Computed values

Calculations on monoclinic BPS₄ (P2₁) with r²SCAN+rVV10 yield a calculated bandgap of 2.67 eV. Experimentally, BPS4 (alloy, Ibam) has a band gap of 3.3 eV (UV-vis-NIR spectroscopy).

Calculations on monoclinic SnSb₂O₆(OH)₂ (C2/m) with HSE06 yield a calculated bandgap of 2.46 eV.

With DD-r²SCANH with spin-orbit coupling, we obtain for tetragonal Mg₂CdZn₂Te₅ (I4̄m2) a calculated bandgap of 2.49 eV.

Calculations on monoclinic Sc₁₅Ru₈OsPt₇Si (Cm) with PBEsol yield a calculated bandgap of 0.00 eV.

Calculations on Rb2PbBr4 (Pbca) with DD-r²SCANH with spin-orbit coupling yield a calculated bandgap of 3.91 eV.

Calculations on Lu11AgTa4O28 (C2) with r²SCANh yield a calculated bandgap of 1.51 eV.

Calculations on cubic Li₂AgSb (F4̄3m) with HSE06 yield a calculated bandgap of 0.84 eV.

Calculations on triclinic Mg₁₂Sb₆ON₁₇ (P1) with r²SCANh yield a calculated bandgap of 1.23 eV.

With r²SCAN, we obtain for inverse Heusler Fe2CoSi (F-43m) a calculated bandgap of 0.00 eV.

With HSE06, we obtain for EuWO4 (I41/a) a calculated bandgap of 1.66 eV.

With HSE06, we obtain for corundum-type Ga₂O₃ a calculated bandgap of 4.70 eV. Experiment gives it a band gap of 5.1 eV (α, corundum).

Calculations on tetragonal Cs₄Rb₂MgV₂PoO₈ (I4̄) with an optimally tuned hybrid with spin-orbit coupling yield a calculated bandgap of 3.21 eV.

Calculations on monoclinic Ta₅C₃N₃ (C2/m) with r²SCAN yield a calculated bandgap of 0.00 eV.

Calculations on rhombohedral InGa₆Se₁₀ (R32) with HSE06 yield a calculated bandgap of 2.36 eV.

With HSE06, we obtain for hexagonal LaNb₃O₆ (P6₃/mcm) a calculated bandgap of 2.14 eV.

Calculations on Ba15GdMnSc15O40 (P1) with HSE06 yield a calculated bandgap of 2.72 eV.

Calculations on monoclinic PbS (C2/c) with HSE06 yield a calculated bandgap of 1.63 eV. As measured, PbS (phase not stated) has a band gap of 0.4 eV (195 K).

With r²SCAN, we obtain for Ni2AlSi3 (Pn-3m) a calculated bandgap of 0.00 eV.

With G0W0 with spin-orbit coupling, we obtain for rhombohedral SrBeBiH (R3̄m) a calculated bandgap of 0.89 eV.

With HSE06, we obtain for CdSc22TcSe24S24 (P1) a calculated bandgap of 1.26 eV.

Calculations on monoclinic perovskite BiScO₃ with G0W0 with spin-orbit coupling yield a calculated bandgap of 3.96 eV.

With HSE06, we obtain for monoclinic RbKVSeO₅F (P2₁/c) a calculated bandgap of 4.82 eV.

Calculations on orthorhombic Ta₃Re (Immm) with PBEsol yield a calculated bandgap of 0.00 eV.

With evGW0, we obtain for wurtzite SiC a calculated bandgap of 3.58 eV. Experimentally, it has a band gap of 3.3 eV (2H).

Calculations on CaGe4O9 (P321) with HSE06 yield a calculated bandgap of 5.12 eV.

With HSE06, we obtain for tetragonal Ba₄CuAgBi₂ (P4/mmm) a calculated bandgap of 0.32 eV.

Calculations on monoclinic Pb₅O₈ (C2/m) with r²SCANh yield a calculated bandgap of 2.02 eV.

Calculations on tetragonal KIr₂B₂ (I4/mmm) with r²SCAN yield a calculated bandgap of 0.00 eV.

Calculations on monoclinic ordered OsGe₀.₂₅Si₁.₇₅ (Cc) with HSE06 yield a calculated bandgap of 1.11 eV.

With r²SCAN, we obtain for monoclinic Y₄Si₂PO₈Cl (P2₁/m) a calculated bandgap of 2.63 eV.

Calculations on triclinic Ge₉O₁₆ (P1) with r²SCAN yield a calculated bandgap of 0.88 eV.

Calculations on Ni8Cr2O11 (P-1) with r²SCAN+U yield a calculated bandgap of 3.09 eV.